compound & symmetry & experiment & method & computed electronic band gap [eV] \\
\hline
delafossite copper scandium oxide & R-3m & optical gap 3.88 eV (3-layer polytype, powder, UV-vis absorption spectra) & r²SCANh & 3.3 \\
CuZn2GaTe4 (copper zinc gallium telluride) & I-4 & - & HSE06+D3 & 1.6 \\